Calculated properties

Calculations on GeSi2N4 (Pm) (under an applied pressure of 6 GPa) with GFN1-xTB (tight binding) yield a volume of 11.4 Å³ per atom. With DFT (LDA), we obtain for bcc La (under an applied pressure of 1 GPa) a volume of 32.5 Å³ per atom. When La (Fm-3m) at ambient pressure is measured, the volume is 37.13 Å³/atom (diffraction). With DFT-PBE, we obtain for Cd2WMoO8 (P2) (-2.4% uniaxial strain along [001]) an energy relative to the unstrained cell of 3.281 meV/atom and a uniaxial stress, positive in tension of -3.303 GPa. With revPBE, we obtain for beta-LiAl (Fd-3m) (+1.5% biaxial strain in the (001) plane) a lowest optical phonon at the zone centre (negative if imaginary) of 260.0 cm⁻¹. With PET-OMat-S (machine-learned potential), we obtain for TiNbV2N4 (P3m1) (under biaxial strain of -1.5% in the (0001) plane) an energy relative to the unstrained cell of 8.492 meV/atom and a mean in-plane stress, positive in tension of -8.417 GPa. With LAK, we obtain for ordered Sc0.75In0.25N (Pm-3m) a calculated smallest direct gap of 1.339 eV. With DFT-PBEsol, we obtain for ordered In0.75Al0.25Sb (R3m) (under biaxial strain of +3% in the (0001) plane) an energy relative to the unstrained cell of 16.35 meV/atom and a mean in-plane stress, positive in tension of 2.520 GPa. With optB88-vdW, we obtain for SiGe (P3m1) a formation energy of 0.05 eV per atom. With DFT-PBE, we obtain for Ti3VSi2Ge2 (Pmmm) (at 4 GPa) a lattice constant a of 3.560 Å, a lattice constant b of 4.383 Å, a lattice constant c of 7.481 Å, a density of 5.633 g/cm³, a mean distance to the nearest neighbour of 2.570 Å and a shortest distance from Ti to its first shell of neighbours of 2.567 Å. Calculations on ordered Ge0.25Si0.75O2 (C2) (under biaxial strain of -0.8% in the (001) plane) with rigid-ion Morse (force field) yield an energy relative to the unstrained cell of 0.250 meV/atom and a mean in-plane stress, positive in tension of -0.360 GPa. Calculations on Pb3Cd2Se5 (C2/m) (+2% biaxial strain in the (001) plane, other dimensions held) with DFT-PBEsol yield an energy relative to the unstrained cell of 8.114 meV/atom and a mean in-plane stress, positive in tension of 2.511 GPa. With MS2, we obtain for an isolated sheet of P an ionization energy of 5.24 eV. Calculations on Ge2SbGaTe5 (P3m1) with DFT-PBE yield a density of states within about 0.2 eV of the Fermi level of 0.273 states/eV per atom. Calculations on an isolated sheet of GeSSe (-1.6% in-plane biaxial strain) with PET-OMat-S (machine-learned potential) yield an energy relative to the unstrained cell of 5.352 meV/atom and a mean in-plane stress, positive in tension of -1.541 N/m. Calculations on an isolated sheet of SnSb2Te4 (+1.6% in-plane biaxial strain) with PBE+SOC yield an ionization energy of 4.99 eV. With GW (G₀W₀@PBE), we obtain for LiAlO2 (R-3m) a calculated band gap of 6.00 eV. Calculations on β′-AgZn with DFT-PBEsol (remark: without LO-TO splitting) yield a highest zone-center phonon of 161 cm⁻¹. Calculations on Li2TiMoO4 (P-6m2) with SevenNet-l3i5 (machine-learned potential) yield a lowest optical phonon at the zone centre (negative if imaginary) of -47.99 cm⁻¹. Calculations on ZrGe (Cmcm) with RPBE yield a volume of 22.1 Å³ per atom. Calculations on SrSn3O4 (Cm) (on the lattice of CdSn3O4) with LAK yield a calculated smallest direct gap of 1.263 eV. Calculations on LiH (Fm-3m) with PBEsol+D3(BJ) (remark: without LO-TO splitting) yield a highest zone-center phonon of 700 cm⁻¹. Experiment gives it a highest zone-centre phonon of 592.4 cm⁻¹. With PET-MAD-S 1.6+D3(BJ) (machine-learned potential), we obtain for CaPbHfTiO6 (I-4) (under biaxial strain of -2% in the (110) plane) an energy relative to the unstrained cell of 12.48 meV/atom and a mean in-plane stress, positive in tension of -8.413 GPa. With DFT-PBEsol, we obtain for In2Ga3N5 (R3m) an elastic Debye temperature of 475.5 K. Calculations on MgZnPI (P3m1) with PET-OMat-S (machine-learned potential) yield a lowest optical phonon at the zone centre (negative if imaginary) of 50.83 cm⁻¹. Calculations on ScSn2BiO6 (Amm2) with DFT (r2SCAN) yield a density of 6.540 g/cm³, a mean distance to the nearest neighbour of 2.074 Å, a lattice constant a of 8.261 Å, a lattice constant b of 5.986 Å, a lattice constant c of 6.032 Å and a mean distance from the Sn site to its 3 nearest neighbours of 2.226 Å. Calculations on ordered GaAs0.8Sb0.2 (Cm) (-1.5% axial strain in the [010] direction) with DFT-PBEsol yield a lattice constant a of 13.49 Å, a lattice constant b of 4.012 Å, a lattice constant c of 9.978 Å, a density of 5.428 g/cm³, a mean distance to the nearest neighbour of 2.462 Å and a shortest distance from Sb to its first shell of neighbours of 2.580 Å. With DFT-PBE, we obtain for RhCo4Ni2 (R3m) a calculated band gap of 0.00 eV. With PBE+U, we obtain for SnV3O7 (P2_1/m) a largest spin moment on one atom of 1.090 μB. Calculations on ordered Hf0.75Zr0.25O2 (P-4m2) (-3% (001) biaxial strain, out-of-plane dimension fixed) with DFT-PBE yield a mean distance to the nearest neighbour of 2.053 Å and a longest distance from O to its first shell of neighbours of 2.054 Å. With DFT-PBE, we obtain for ordered Mg0.5Zn0.5F2 (Cmmm) (+0.8% axial strain in the [010] direction) an energy relative to the unstrained cell of 0.311 meV/atom and a uniaxial stress, positive in tension of 1.079 GPa. Calculations on an isolated sheet of SnSc2Se4 with DFT-PBEsol (remark: doubtful) yield an ionization energy of 5.50 eV. Calculations on HfGeO4 (P-4m2) with GW (G₀W₀@PBE) yield a calculated smallest direct gap of 2.375 eV.